Formula  Symmetry  System  Theory  Remark  Result  experiment
Mo4SSeTe6  Cm  neutral selenium antisite on the tellurium site (Se(Te)) (site 3 of 6), 24-atom cell  rVV10  -  computed widest gap near the Fermi level 0.301 eV; computed gap between filled and empty levels 0.301 eV  -
Rb2N3I  P4/mbm  Se substituting for N (5-fold site), 1 in 12  AM05  -  computed widest gap near the Fermi level 2.965 eV; computed gap between filled and empty levels 0.000 eV  -
Ga3AlPAs3  P3m1  S substituting for P, 1 in 4  HSE12  doubtful  computed widest gap near the Fermi level 1.257 eV; net spin moment of the cell 0.000 μB; largest spin moment on one atom 0.000 μB  -
MgTe  R-3m  neutral interstitial helium atom (He(i)), 28-atom cell  vdW-DF3-opt2  -  computed widest gap near the Fermi level 2.196 eV; computed gap between filled and empty levels 2.196 eV  undoped MgTe (F-43m): band gap = 3.67 eV (2 K)
AlGaInN3  Cc  -  evGW@r2SCAN  -  computed widest gap near the Fermi level 3.148 eV; computed gap between filled and empty levels 3.148 eV  -
Hg2S3Se2Zn3  R3m  -  HSE06  -  computed widest gap near the Fermi level 0.882 eV; computed gap between filled and empty levels 0.882 eV  -
M-type LuO4Ta  C2/c  substitutional nickel on the tantalum site (Ni(Ta)), 1 in 4  HSE06  -  computed widest gap near the Fermi level 2.094 eV; computed gap between filled and empty levels 0.863 eV; net spin moment of the cell 1 μB; largest spin moment on one atom 0.469 μB  -
cubic Sc2O3  Ia-3  Ca substituting for Sc (site 1 of 2), 1 in 16  HSE06  doubtful: the k-mesh, or the interpolation on it, may be too coarse  computed widest gap near the Fermi level 5.571 eV  undoped Sc2O3 (cubic, Ia-3): band gap = 6.0 eV
MgCd6ZnS8  P-42m  neutral S vacancy (next to 3 Cd and 1 Mg), 32-atom cell  DD-RSH-CAM  -  computed widest gap near the Fermi level 2.719 eV; computed gap between filled and empty levels 2.719 eV  -
3R β-CCuNS  R3m  -  PBE0-1/3  -  computed widest gap near the Fermi level 4.947 eV; computed gap between filled and empty levels 4.947 eV  optical gap = 3.6 eV (β, p-type, absorption edge at 345 nm, diffuse reflectance)
KSrNb2O6F  Immm  -  HISS  -  computed widest gap near the Fermi level 4.195 eV; computed gap between filled and empty levels 4.195 eV  -
Ge3Si  Cmcm  Pb substituting for Ge (next to 4 Ge), 1 in 24  r2SCANh+SOC  -  computed widest gap near the Fermi level 0.650 eV; computed gap between filled and empty levels 0.650 eV  -